DFT results

1. AlB2-type scandium diboride, at 15 GPa: PET-OMAD-S (machine-learned potential) volume 9.1 Å³ per atom [expt.: ScB2 (P6/mmm) at ambient pressure: volume = 10.08 Å³/atom (diffraction)]